- Mg2Zn2Se3Te [C2]: MACE-MPA-0 (machine-learned potential) mean atomic volume 27.0 Å^3/atom
- GaNi2Si [P4/mmm]: HSE06 theoretical band gap 0.00 eV
- In3ZnAg4La2 [Amm2]: PBEsol crystallographic density D_x 8.098 g/cm3, average nearest-neighbor distance ⟨d_NN⟩ 2.767 Å, cell length a 6.575 Å, b lattice parameter 6.686 Å, unit cell dimension c 10.44 Å, average bond length from Zn to its 5 closest atoms 2.553 Å
- L10 FeNi [P4/mmm]: r²SCAN+SOC magnetization M 1.77 μB/atom [experiment: FeNi (alloy, Fm-3m): saturation moment per atom 1.64 μB (magnetic induction)]
- ZnCd3Se3Te [Pm], biaxially strained by -0.8% in the (010) plane: r2SCAN theoretical band gap 1.22 eV
- V2S3Te [P3m1]: PBEsol (remark: doubtful: it includes the strain energy of another functional's geometry) E_form -0.82 eV per atom
- In3AsS2 [Immm]: PBEsol N(E) within ~0.2 eV of E_F 0.270 states/eV per atom, G_Hill 31.75 GPa, E_VRH 82.44 GPa, Poisson's ratio (Voigt–Reuss–Hill average) 0.298, longitudinal sound velocity v_l (polycrystalline) 4.255 km/s, transverse wave speed c_T in a polycrystalline solid 2.281 km/s
- GaIn3P2As2 [Cm]: SCAN+rVV10 E_form -0.31 eV per atom
- Al2Ga2Zn4CaLi [C222]: LDA mean atomic volume 17.3 Å^3/atom
- AlB2-type ScB2 [P6/mmm], -1.6% biaxial strain in the (0001) plane: HSE12s lowest Γ-point phonon frequency excluding acoustic modes (imaginary reported as negative) 440.5 cm-1
- SnIn [P4/mmm], +2% uniaxial deformation along [100], cell otherwise fixed: PBEsol N(E) within ~0.2 eV of E_F 0.515 states/eV per atom, average Fermi velocity 11.33 10⁵ m/s, uniaxial normal stress (compression negative) 1.684 GPa
- AgLi3Cl4 [R3m], (0001)-plane biaxial strain: +2%, cell clamped out of plane: PBEsol static k value 5.4
- GaTaO4 [C2/m]: r2SCAN mean atomic volume 12.4 Å^3/atom
- Ni2LuYSb2 [P-4m2], 1/1 superlattice: PBEsol mean atomic volume 20.1 Å^3/atom
- Ru2ZrSc [Fm-3m]: TM N(E) within ~0.2 eV of E_F 0.433 states/eV per atom, average Fermi velocity 6.612 10⁵ m/s
- GeGa2O4 [Ama2], biaxially strained by +1% in the (010) plane: HSE06 theoretical minimum vertical band gap 4.721 eV
- CsBrCl2 [R-3m]: LDA compression modulus 22 GPa
- Sr2SeH2 [P-3m1]: PBEsol elastic Debye temperature θ_D 305.7 K
- Ag5Ca [F-43m]: MACE-MPA-0 (machine-learned potential) longitudinal sound velocity v_l (polycrystalline) 3.446 km/s, transverse wave speed c_T in a polycrystalline solid 1.754 km/s, elastic Debye temperature θ_D 212.8 K
- Bi2FeBa3O9 [P-3m1]: AM05+U magnetization M 0.31 μB/atom
- AgSrGe3 [I4mm]: SOGGA mean atomic volume 21.1 Å^3/atom
- WAu2Ag [P4/mmm]: r²SCAN+SOC mean atomic volume 16.7 Å^3/atom
- GaAlSb2O8 [P2], biaxially strained by -1% in the (001) plane: HSE06 theoretical band gap 3.79 eV
- SnHgCuAgS4 [I-4], biaxially strained by +1% in the (100) plane: MACE-MPA-0 (machine-learned potential) mean atomic volume 23.7 Å^3/atom